Computed values

pyrite-type lead dioxide (space group No. 205) by r2SCAN → volume per atom 12.9 Å3/atom; vs measured: PbO2 (P42/mnm): volume 13.88 Å³/atom (diffraction)
terbium (space group No. 194) by optB86b-vdW → theoretical density 8.64 g/cm³, energy relative to competing phases -11 meV/atom, density of states at the Fermi level 1.32 per eV per atom; vs measured: Tb (hexagonal, P63/mmc): density 8.27 g/cm³ (293 K)
ordered CuGaSe₀.₅S₁.₅ (space group No. 5) by r2SCAN's bands fitted to HSE06's (with spin-orbit coupling) → Eg of the adopted band structure in HSE06 with spin-orbit interaction 1.93 eV
CsDyZnTe₃ (space group No. 63) by r2SCAN+rVV10 → bulk modulus K 23 GPa
TbAlH₆ (space group No. 166) by r2SCAN → volume per atom 8.4 Å3/atom
Ba3Sc2F12 (space group Immm) by HSE06, on the structure from r2SCAN → HSE06 electronic dielectric constant 2.18
In3AlN4 (space group Cm) by r2SCAN → volume per atom 14.2 Å3/atom
Gd₃SbO₇ (space group No. 63) by r2SCAN (remark: without scattering by spins) → lattice thermal conductivity κa at room temperature from r2SCAN BTE calculations 1.70 W/(m K), κph(300 K) parallel to b from the Peierls–Boltzmann equation at the r²SCAN level 1.54 W/(m K), κL,c(300 K) from DFT (r2SCAN) + phonon BTE 2.26 W/(m K), average lattice thermal conductivity κL at room temperature without isotope scattering (Boltzmann transport equation, r2SCAN) 1.84 W/(m K), largest eigenvalue of κ_lat (r2SCAN, phonon BTE, T = 300 K) 2.26 W/(m K)
AgZn₂AlSe₄ (space group No. 82) by HSE06 → calculated Eg 2.05 eV
SrP (space group No. 189) by r2SCAN+rVV10 → theoretical density 3.50 g/cm³, energy relative to competing phases -19 meV/atom, cohesive energy of the solid 4.01 eV atom⁻¹
alpha-rhodium(III) oxide by r2SCAN → theoretical density 7.97 g/cm³, energy relative to competing phases 7 meV/atom, cohesive energy of the solid 4.77 eV atom⁻¹; vs measured: density 8.09 g/cm³ (corundum type)
Zr8N5 (space group R-3m), spin-orbit: if heavy by r2SCAN → electrical resistivity of a square nanowire 8 nm wide at room temperature (r2SCAN, with any SOC correction) 56.2 uOhm cm
Ti₆SnSb (space group No. 200) by PBEsol → bulk modulus K 128 GPa
rubidium sulfide (space group No. 62) by r2SCAN → calculated Eg 2.58 eV
Ag₂MoCl₆ (space group No. 148) by HSE06 (remark: without spin-orbit coupling) → n-type Fermi surface complexity factor Nv*K* from HSE06 0.7, smallest principal electron effective mass (HSE06) 1.52 m0, me* (HSE06, heaviest direction) 1.83 m0, minimum vertical separation between the two lowest conduction bands near the CBM (HSE06) 2.97 eV, assured electron complexity factor (HSE06) 0.7, assured HSE06 electron DOS effective mass 1.23 m0
(112) Ca₂Au₃Ga₂ surface (space group No. 63) by r2SCAN → surface energy per unit area 0.75 J m-2